r2SCAN meta-GGA run on SrAu2Ga (space group R-3m) finished: mass density = 9.652 g cm⁻³, mean nearest-neighbor separation = 2.838 Å, a = 4.510 Å, unit-cell parameter c = 16.15 Å, average Ga-site bond length (6 nearest neighbors) = 2.678 Å
DFT (PBEsol) run on Mo2CSi (space group Imm2) finished: lowest zone-centre optic mode frequency (negative when imaginary) = 171.8 cm^-1
HSE06+D3(BJ) run on NbPt2S5Se (space group P3m1) finished: E_f = -0.70 eV per atom
PBEsol+D3(BJ) run on CaSnF6 (space group P312) finished: atomic volume = 14.8 A^3/atom
r2SCAN meta-GGA run on HfGe (space group Pnma) finished: atomic volume = 18.2 A^3/atom
DFT (PBEsol) run on La2TeSeO6F2 (space group P1) finished: E_f = -2.44 eV per atom
r2SCAN meta-GGA run on B2Ga2Al3P7 (space group R3m) finished: atomic volume = 18.0 A^3/atom
optB88-vdW run on PdSnSe3 (space group C2/m) finished: conduction-band effective mass = 0.33 m_0
r2SCAN+D3(BJ) run on Ca3SiO (space group Imma), -2% biaxial strain parallel to (001) finished: strain energy per atom = 8.195 meV per atom, avg. in-plane stress (+ = tension) = -3.304 GPa
r2SCAN meta-GGA run on Nb6IrPd (space group I4/mmm) finished: mean density of states in a window of roughly ±0.2 eV centred on EF = 0.992 states/eV per atom
sX-LDA run on Xe (space group P63/mmc), at 1.5 GPa finished: calculated minimum direct band gap = 7.020 eV; vs experiment: Xe (solid, Fm-3m) at ambient pressure: band gap 9.3 eV (55 K)
r2SCAN meta-GGA run on Sc2ZrTiAu8 (space group I4/mmm) finished: calculated energy band gap = 0.00 eV
SCAN+rVV10 run on Li4Ba2Ca2SbAs3 (space group Cm) (remark: doubtful) finished: conduction-band effective mass = 0.45 m_0
DFT (PBEsol) run on AuInSb2 (space group P4/mmm) finished: lowest zone-centre optic mode frequency (negative when imaginary) = 36.77 cm^-1
PET-MAD-S 1.6 (machine-learned potential) run on HfAsBi (space group P4/nmm) finished: lowest zone-centre optic mode frequency (negative when imaginary) = 24.95 cm^-1
HSE06 hybrid DFT run on BaFBr (space group P-6m2) finished: calculated energy band gap = 5.58 eV; vs experiment: BaFBr (P4/nmm): optical gap 7.6 eV (excitation spectrum threshold)
HSE06 hybrid DFT run on zinc-blende Si0.5Ge0.5, +3.6% biaxial strain parallel to (111) finished: calculated minimum direct band gap = 1.583 eV, strain energy per atom = 33.92 meV per atom, avg. in-plane stress (+ = tension) = 6.641 GPa
DFT (PBEsol) run on VNbW2C2 (space group Pm) finished: mean density of states in a window of roughly ±0.2 eV centred on EF = 0.431 states/eV per atom, Hill-averaged shear modulus GH = 162.9 GPa, VRH-averaged elastic modulus E = 409.6 GPa, direction-averaged ωp = 5.248 eV, direction-averaged resistivity scaling figure of merit (ρ0λ) = 10.21 10⁻¹⁶ Ω m², Poisson's ratio from the Hill-averaged bulk and shear moduli = 0.257
PET-OMAD-S (machine-learned potential) run on Nb3Mo2Ru (space group P4/mmm) finished: E_f = -0.18 eV per atom
DFT (PBEsol) run on LiYTe2 (space group I41/amd) finished: atomic volume = 27.7 A^3/atom
PET-OMat-S+D3(BJ) (machine-learned potential) run on AgHSe (space group Aem2), +3% biaxial strain parallel to (100) finished: strain energy per atom = 2.753 meV per atom, avg. in-plane stress (+ = tension) = 0.624 GPa
HLE16 run on Li6PO5I (space group F-43m) finished: conduction-band effective mass = 0.62 m_0
rSCAN run on LiZnPSe4 (space group I-4) finished: atomic volume = 24.8 A^3/atom
r2SCAN meta-GGA run on LiLa2AuO2Te2 (space group P-4m2), +0.75% biaxial strain parallel to (001) finished: strain energy per atom = 0.911 meV per atom, avg. in-plane stress (+ = tension) = 0.885 GPa